Simulation summary

According to PET-OMat-S (machine-learned potential), ordered In0.5Ga0.5N (P-4m2) has a cell volume per atom of 14 A^3/atom.
According to PET-OMat-S (machine-learned potential), HfZrNbN3 (P3m1) has a cell volume per atom of 12 A^3/atom.
At the PBEsol level, ScNb3 (P2/m) (-3% [100] uniaxial strain) shows a cell volume per atom of 18 A^3/atom.
According to EAM (force field), TiMg (P-6m2) has a cell volume per atom of 20 A^3/atom.
At the MACE-MPA-0 (machine-learned potential) level, C2Si3O10 (C2) shows a cell volume per atom of 16 A^3/atom.
At the optB88-vdW level, PtMoTe4 (P-3m1) shows a cell volume per atom of 28 A^3/atom.
At the PET-OMat-S (machine-learned potential) level, fluorite-type AuIn2 shows a cell volume per atom of 24 A^3/atom. In the lab, it shows a volume of 22.91 Å³/atom (diffraction).
According to vdW-DF-cx, PbZnS2 (P-6m2) has a cell volume per atom of 27 A^3/atom.
At the PBE level, Mg2GeTiO6 (Cc) shows a cell volume per atom of 12 A^3/atom.
At the PET-OMat-S (machine-learned potential) level, Cd3Se2Te (P3m1) (ordered P3m1 structure with 17% unlike-atom pairs) shows a cell volume per atom of 32 A^3/atom.
According to AM05, beta-SiC (P = 12 GPa) has a cell volume per atom of 10 A^3/atom. As measured, SiC (F-43m) at ambient pressure has a volume of 10.35 Å³/atom (diffraction).
At the LDA level, Cs2TiCl6 (Fm-3m) shows a cell volume per atom of 26 A^3/atom. In experiments on it, the volume is 29.64 Å³/atom (diffraction).
According to r2SCAN+D3(BJ), HfPtTe4 (P2/m) (P = 4 GPa) has a cell volume per atom of 26 A^3/atom.
At the PBEsol level, TiAl3O6 (R3) (biaxial ε∥ = +0.75%, (0001) plane) shows a cell volume per atom of 9 A^3/atom.
At the PET-OMAD-S (machine-learned potential) level, LuTaO4 (P2/c) (biaxial ε∥ = -1.5%, (001) plane) shows a cell volume per atom of 12 A^3/atom. As measured, unstrained LuTaO4 (P2/c) has a volume of 11.92 Å³/atom (diffraction).
According to PET-OMAD-S (machine-learned potential), ZrSi2 (Fddd) (-1.5% biaxial strain in the (001) plane) has a cell volume per atom of 16 A^3/atom. In the lab, unstrained ZrSi2 (Cmcm) shows a volume of 16.71 Å³/atom (diffraction).
According to PBE, YInN2 (P4/nmm) has a cell volume per atom of 14 A^3/atom.
According to BLYP, SrNb2C2 (P2/m) (biaxial ε∥ = -1%, (010) plane) has a cell volume per atom of 18 A^3/atom.
At the PET-OMAD-S (machine-learned potential) level, TlLuS2 (R-3m) shows a cell volume per atom of 24 A^3/atom.
According to Buckingham (force field), anatase TiO2 (I41/amd) has a cell volume per atom of 11 A^3/atom. Experimentally, TiO2 (I41/amd) has a volume of 11.36 Å³/atom (diffraction).
According to PBE, YLuO3 (R-3c) has a cell volume per atom of 14 A^3/atom.
According to GFN1-xTB (tight binding), GaAl2P3 (P3m1) has a cell volume per atom of 22 A^3/atom.
According to PBE, TiBiFe2O6 (R3) (-2.25% [11-20] uniaxial strain) (remark: doubtful: the cells may differ in a second way, such as a distortion that only some of them made, so their differences needn't come from the stated change) has a cell volume per atom of 12 A^3/atom.
According to WC, FeCoPtNi (Pmmm) has a cell volume per atom of 12 A^3/atom.
At the PET-MAD-S 1.6 (machine-learned potential) level, Na3ScI6 (Fm-3m) shows a cell volume per atom of 41 A^3/atom.
At the PBE level, Hf4ZrC2N3 (Imm2) (biaxial ε∥ = +1%, (001) plane) shows a cell volume per atom of 12 A^3/atom.
According to MACE-MPA-0+D3(BJ) (machine-learned potential), trigonal Se (P3_221) (-2% [0001] uniaxial strain) (remark: doubtful: it relaxed to a cell whose proportions differ from the given one's by over 8%) has a cell volume per atom of 29 A^3/atom. In experiments on unstrained Se (P3121), the volume is 27.26 Å³/atom (diffraction).
According to PBE+D3(BJ), ordered W0.5Mo0.5O2 (P-6m2) (-0.5% [1-100] uniaxial strain) has a cell volume per atom of 11 A^3/atom.
According to PBE+D3, PbSiP2 (P3m1) (biaxial ε∥ = -0.8%, (0001) plane) has a cell volume per atom of 26 A^3/atom.
At the TPSS level, Cs2BaV4O12 (P4/mmm) shows a cell volume per atom of 20 A^3/atom.
At the PBEsol level, NdMnO3 (Pm-3m) (remark: not the ground state) shows a cell volume per atom of 11 A^3/atom. Experimentally, NdMnO3 (Pnma) has a volume of 11.90 Å³/atom (diffraction).
According to GFN1-xTB (tight binding), ordered InAs0.75Sb0.25 (Fmm2) has a cell volume per atom of 30 A^3/atom.